With PBE, we obtain for AlMoTi (space group No. 156) a calculated band gap of 0.00 eV. With MACE-MPA-0 (machine-learned potential), we obtain for Sb3Al3N2As4 (space group P3m1) a formation energy of -0.02 eV/atom. With LDA, we obtain for MnN2Pb2 (space group No. 139) (remark: doubtful) a spin polarisation near the Fermi level of 83.47 %. Calculations on indium(I) oxide (space group No. 224) (at a pressure of 2 GPa) with LDA yield a volume of 19.7 Å³/atom. With rev-vdW-DF2, we obtain for GaGe2SbTe5 (space group No. 156) (biaxially strained by +3% in the (0001) plane) a volume of 29.0 Å³/atom. Experiment gives unstrained ZrO2 (P42/nmc) a volume of 11.16 Å³/atom (diffraction). Calculations on zirconium dioxide (space group No. 137) (-1% uniaxial strain parallel to [110]) with PBEsol yield a volume of 11.0 Å³/atom. With PET-OMAD-S (machine-learned potential), we obtain for Mo2Nb2W (space group No. 166) (biaxially strained by -1% in the (0001) plane) a volume of 16.1 Å³/atom. When CdO (Fm-3m) is measured, the volume is 12.95 Å³/atom (diffraction). Calculations on cadmium(II) oxide (space group No. 136) with PBE yield a volume of 17.6 Å³/atom. Calculations on Sb2IrCoO6 (space group P4mm) with LDA (remark: doubtful: it includes the strain energy of another functional's geometry) yield a formation energy of -1.12 eV/atom. Calculations on a sheet of bismuth(III) sulfide (both in-plane lattice constants changed by +2%) with SCAN yield an ionization potential of 6.18 eV. Calculations on BiKO2 (space group No. 166) with PBE+D3 yield a hole mass (harmonic mean over directions) of 2.224 m_e. Calculations on zirconium titanate (space group No. 115) (at a pressure of 20 GPa) with rigid-ion Morse (force field) (remark: doubtful) yield a volume of 9.9 Å³/atom. Calculations on CdTe2Zn (space group No. 156) with PBE+D3 yield a calculated smallest direct gap of 0.780 eV. Calculations on CuNi (space group No. 65) with WC (remark: doubtful) yield a density of states within about 0.2 eV of the Fermi level of 0.854 states/eV per atom. Calculations on GeO6Si2 (space group No. 21) (biaxially strained by +1.5% in the (001) plane) with PBE (remark: doubtful) yield a hole mass (harmonic mean over directions) of 2.657 m_e. In experiments on unstrained C (Fd-3m), the volume is 5.67 Å³/atom (diffraction). Calculations on carbon (space group No. 166) (+1% uniaxial strain parallel to [11-20]) with LDA yield a volume of 8.7 Å³/atom. Calculations on half-Heusler BiCoZr (biaxially strained by +4.5% in the (110) plane) with LDA (remark: doubtful) yield an electron effective mass of 1.52 m_e. With PBE, we obtain for CaFeGa (space group No. 164) a formation energy of 0.01 eV/atom. In experiments on unstrained MgO (magnesia, Fm-3m), the band gap is 7.8 eV. Calculations on rock-salt magnesia (under biaxial strain of +3% in the (001) plane, other dimensions fixed) with GW (G0W0@PBE) yield a calculated band gap of 6.48 eV. With HSE06, we obtain for a sheet of FeI2 (remark: doubtful: this k-mesh is coarse for a metal) a work function of 5.03 eV. With optB86b-vdW, we obtain for BaSrFeBiO6 (space group F-43m) (at 8 GPa) (remark: not the ground state) a magnetic moment of 0.29 μB/atom. With PBEsol, we obtain for ZrIr2 (space group Fd-3m) a formation energy of -0.69 eV/atom. Calculations on Ge2S5SbV (space group No. 156) with LDA yield a magnetic moment of 0.22 μB/atom. Calculations on ReSTe (space group No. 160) with AM05 yield a density of states at the Fermi level of 0.917 states/eV per atom and a mean Fermi velocity of 2.925 10⁵ m/s.